When cubic Mn8N (space group No. 225) is calculated with DFT-LDA (remark: doubtful: the cell isn't fully relaxed), the ΔEf is -0.3 eV atom⁻¹.
When rhombohedral MgCd3S4 (space group No. 160) is calculated with PET-MAD-S 1.6 (machine-learned potential), the ΔEf is -1.0 eV atom⁻¹.
We ran SevenNet-0 (machine-learned potential) on NaCuHgSnTe4 (space group I-4) and found that its ΔEf is -0.3 eV atom⁻¹.
We ran PBEsol+DMFT on tetragonal TaCo2Al3 (space group No. 123) and found that its long-time d-shell moment in the paramagnet (maximum over sites) is 0.194 Bohr magnetons, its largest instantaneous d-electron local moment is 1.319 Bohr magnetons and its quasiparticle mass renormalization is 1.356.
We ran PET-OMat-S (machine-learned potential) on PtAu3Pd3Al (space group C2/c) (remark: without LO-TO splitting) and found that its ω_max(Γ) is 221 1/cm.
When orthorhombic Sr2ZrPbO6 (space group No. 51) is calculated with DFT-LDA (remark: doubtful: it includes the strain energy of another functional's geometry), the ΔEf is -2.8 eV atom⁻¹.
We ran DFT (PBEsol) on cubic Ti2Pt6B (space group No. 225) (lattice fixed to that of Ti2Co6B) and found that its density of states within about 0.2 eV of the Fermi energy is 0.999 states/eV per atom.
When Ir3Fe3Ni (space group Cmcm) is calculated with PBEsol+DMFT, the long-time d-shell moment in the paramagnet (maximum over sites) is 2.187 Bohr magnetons and the largest instantaneous d-electron local moment is 2.553 Bohr magnetons.
When monoclinic Cd7Al3 (space group No. 12) is calculated with PET-MAD-S 1.6 (machine-learned potential), the lowest ω_opt(Γ) (< 0 if imaginary) is 40.18 1/cm.
We ran MACE-MPA-0 (machine-learned potential) on trigonal Ca2IrPtO6 (space group No. 164) and found that its single-crystal elastic constant C11 is 119.5 GPa, its single-crystal elastic constant C12 is 57.37 GPa, its single-crystal elastic constant C13 is 65.73 GPa, its single-crystal elastic constant C33 is 246.5 GPa and its single-crystal elastic constant C44 is -42.72 GPa.
When orthorhombic Co6PtNi (space group No. 25) is calculated with DFT-LDA, the density of states within about 0.2 eV of the Fermi energy is 0.986 states/eV per atom, the spin polarization near the Fermi level is -62.25 % and the largest local magnetic moment (spin contribution) is 1.667 Bohr magnetons.
When MgSbSe3 (space group R-3) is calculated with r2SCAN+D3(BJ), the calculated minimum direct energy gap is 1.556 eV.
When rhombohedral Cd5Hg3Se6Te2 (space group No. 160) is calculated with Stillinger-Weber (force field), the mean atomic volume is 29 Å³/atom.
We ran PBEsol+DMFT on tetragonal InMn2Rh3 (space group No. 123) (+0.8% [001] uniaxial strain) and found that its long-time d-shell moment in the paramagnet (maximum over sites) is 3.823 Bohr magnetons and its largest instantaneous d-electron local moment is 3.949 Bohr magnetons.
We ran PET-OMat-S (machine-learned potential) on monoclinic Ba2AlGeP (space group No. 11) and found that its mean atomic volume is 33 Å³/atom.
When triclinic C6H14N4O4S2 (space group No. 2) (at a pressure of 0.5 GPa) is calculated with PBE0-1/3, the calculated band gap Eg is 5.1 eV.
When rhombohedral La2Rh3Zn (space group No. 166) is calculated with HSE06 hybrid DFT, the bulk modulus is 111 GPa.
Measurements on Cs2SnGeI6 (alloy, R3m) find a band gap of 1.5 eV (film, optical absorption). We ran HSE06@PBE on rhombohedral Cs2SnGeI6 (space group No. 160) (+2% [11-20] uniaxial strain) and found that its calculated band gap Eg is 0.6 eV.
We ran SCAN+rVV10 on tetragonal YbPd2Pt (space group No. 123) (biaxial ε∥ = +0.8%, (001) plane) and found that its density of states within about 0.2 eV of the Fermi energy is 0.857 states/eV per atom, its mean Fermi speed is 3.765 10⁵ m/s, its strain-induced change in total energy is 1.257 meV atom⁻¹ and its mean in-plane stress (negative in compression) is 1.307 GPa.
We ran HSE06 hybrid DFT on monoclinic Ca2Pd6Ga (space group No. 12) (+2% [100] uniaxial strain) and found that its mean atomic volume is 18 Å³/atom.
When orthorhombic CsErCdTe3 (space group No. 63) (-0.75% [001] uniaxial strain) is calculated with DFT (PBEsol), the calculated band gap Eg is 0.0 eV.
We ran PET-OMAD-S (machine-learned potential) on rhombohedral RbRhS2 (space group No. 160) (lattice fixed to that of CsRhS2) and found that its Hill shear modulus is 28.50 GPa, its VRH Young's modulus is 72.57 GPa, its single-crystal elastic constant C11 is 112.9 GPa, its single-crystal elastic constant C12 is 40.33 GPa, its single-crystal elastic constant C13 is 25.71 GPa and its single-crystal elastic constant C33 is 80.75 GPa.
When tetragonal CdSiN2 (space group No. 122) (biaxial ε∥ = +2.4%, (001) plane) is calculated with DD-r2SCANH, the calculated minimum direct energy gap is 3.896 eV.
When orthorhombic Ti2W10Al3Cu (space group No. 42) (biaxial ε∥ = +3%, (001) plane) is calculated with r2SCAN meta-GGA, the mean atomic volume is 16 Å³/atom.
We ran r2SCAN meta-GGA on hexagonal YNi3B2 (space group No. 191) (lattice fixed to that of YRh3B2) and found that its Debye characteristic temperature from elastic data is 428.5 K.
We ran WC on fcc Rh (+1.2% [111] uniaxial strain) and found that its density of states within about 0.2 eV of the Fermi energy is 1.344 states/eV per atom and its mean Fermi speed is 5.970 10⁵ m/s.
In the lab, RbNdS2 (R-3m) shows a = 4.189, c = 22.89 Å (Guinier powder diffraction). When rhombohedral RbNdS2 (space group No. 166) is calculated with DFT (PBEsol), the lattice constant a is 4.142 angstrom, the cell parameter along the c axis is 22.62 angstrom, the mass density is 4.355 g/cc, the average nearest-neighbor distance is 2.935 angstrom, the smallest first-neighbour distance of neodymium is 2.808 angstrom and the longest center-to-vertex distance in the Nd coordination polyhedron is 2.808 angstrom.
We ran DFT-LDA on orthorhombic C2N2Te3 (space group No. 62) (at a pressure of 2 GPa) and found that its calculated minimum direct energy gap is 1.197 eV.
We ran DFT (PBEsol) on monoclinic Ni3Ag2IrCu9 (space group No. 8) and found that its mass density is 10.48 g/cc, its average nearest-neighbor distance is 2.499 angstrom, its lattice constant a is 4.534 angstrom, its unit cell dimension b is 7.859 angstrom, its cell parameter along the c axis is 10.39 angstrom and its conventional unit cell angle β is 98.35 °.
We ran HSE06 hybrid DFT on monoclinic Mg2Hf2SnO8 (space group No. 12) and found that its conduction-band effective mass is 0.44 m0.
When tetragonal Mg6CdAl (space group No. 123) is calculated with DFT (PBEsol), the mean atomic volume is 21 Å³/atom.
When trigonal TlGeSbBr6 (space group No. 149) is calculated with HSE12s, the conduction-band effective mass is 0.43 m0.